Simulation summary

DFT-r2SCAN predicts that Ag2HgI4 (silver tetraiodomercurate) in P-42m has a ΔHf of -0.47 eV/atom.
DFT-PBEsol gives cubic zinc selenide a Hill-averaged shear modulus GH of 28.72 GPa, a modulus of elasticity (Hill average) of 75.23 GPa, an elastic constant C11 of 89.62 GPa, an elastic constant C12 of 54.05 GPa and an elastic constant C44 of 39.61 GPa. Experiment gives it a shear modulus of 28.9 GPa (polycrystal, ultrasonic pulse-echo overlap), a Young's modulus of 67.2 GPa (cubic), a C11 of 89.5 GPa (cubic, single crystal, 300 K, ultrasonic), a C12 of 48.81 GPa (cubic, single crystal, 298 K) and a C44 of 41.2 GPa.
rev-vdW-DF2 gives C in R-3m (-1.2% biaxial strain in the (0001) plane) a calculated energy band gap of 0.00 eV. When unstrained C (phase not stated) is measured, the band gap is 5.47 eV (300 K).
DFT-PBEsol gives BAl2P3 in I-4m2 a lowest q = 0 optical phonon frequency ν_opt (minus sign if imaginary) of 117.2 cm^-1, an average lattice thermal conductivity at room temperature of 43.79 W m⁻¹ K⁻¹, a κL perpendicular to c at room temperature of 49.28 W m⁻¹ K⁻¹ and an isotopically pure lattice thermal conductivity κ_pure at room temperature, averaged over x, y and z of 44.12 W m⁻¹ K⁻¹.